DFT results

Crystal & Symmetry & System & Method & Remark & Highest zone-center phonon [cm-1] & experimental value \\
\hline
MnMo3 & Cmmm & - & HSE03 & doubtful; without LO-TO splitting & 262 & - \\
BiCuNa2 & Cmcm & - & PET-MAD-S 1.6 (machine-learned potential) & without LO-TO splitting & 223 & - \\
CuAu-ordered GaAlAs2 & P-4m2 & at 1 GPa & PBEsol & without LO-TO splitting & 373 & - \\
BaS3 & P-421m & - & PBEsol & without LO-TO splitting & 458 & - \\
SO2 & P21 & at 3 GPa & CHGNet 0.3.0+D3(BJ) (machine-learned potential) & without LO-TO splitting & 1182 & SO2 (Aea2) at ambient pressure: highest zone-centre phonon = 1322 cm⁻¹ (infrared absorption) \\
Ga5Al3Sb4As4 & Amm2 & +3% uniaxial strain along [100] & PET-OMat-S (machine-learned potential) & without LO-TO splitting & 322 & - \\
A15 Fe & Pm-3n & - & MACE-MPA-0 (machine-learned potential) & without LO-TO splitting & 257 & - \\
Zn2Hg2MgTe5 & Imm2 & - & PET-OMAD-S (machine-learned potential) & without LO-TO splitting & 276 & - \\
La2Ca3 & R-3m & - & PET-OMat-S (machine-learned potential) & without LO-TO splitting & 144 & - \\
Pt2S2SeTe & Pm & +0.75% shear deformation between [010] and [100] & r2SCAN+D3(BJ) & without LO-TO splitting & 307 & - \\
CsAlF4 & P4/mmm & on the lattice of RbAlF4 & PBEsol & without LO-TO splitting & 698 & - \\
Ni5CoPtMn & P4/mmm & - & r2SCAN & without LO-TO splitting & 272 & - \\
PtTi2S4Se2 & P3m1 & keeping the Hf2PtS4Se2 lattice & HSE06+D3(BJ) & without LO-TO splitting & 357 & - \\
SnCoMn2 & F-43m & +1.2% strain applied along the [111] axis & MACE-MPA-0 (machine-learned potential) & without LO-TO splitting & 205 & - \\
La2ScZrP4 & P2/m & - & PET-OMAD-S (machine-learned potential) & without LO-TO splitting & 314 & - \\
Be4HgS2Te3 & R3m & - & MACE-MPA-0 (machine-learned potential) & doubtful: it relaxed to a cell whose proportions differ from the given one's by over 8%; without LO-TO splitting & 522 & - \\
β-Si3N4 & P63/m & - & PBEsol & without LO-TO splitting & 1041 & highest zone-centre phonon = 1047 cm⁻¹ (Raman) \\
V4TaZr3Ge4 & I4mm & - & PET-MAD-S 1.6 (machine-learned potential) & without LO-TO splitting & 305 & - \\
ZrInZn2 & I-4m2 & - & HISS & without LO-TO splitting & 191 & - \\
Bi4Se2S & R-3m & under 1.5 GPa & LDA & without LO-TO splitting & 217 & - \\
Cd2Ge & Fm-3m & - & HSE06 & without LO-TO splitting & 118 & - \\
Mg3TiRh4 & P4/mmm & - & PBEsol & without LO-TO splitting & 347 & - \\
ZnWO4 & C2/c & - & rVV10 & without LO-TO splitting & 862 & ZnWO4 (wolframite, P2/c): highest zone-centre phonon = 906.9 cm⁻¹ (highest Raman-active mode (Ag); infrared modes not listed, Raman spectroscopy) \\
CoLa & R-3m & - & HSE06 & without LO-TO splitting & 238 & - \\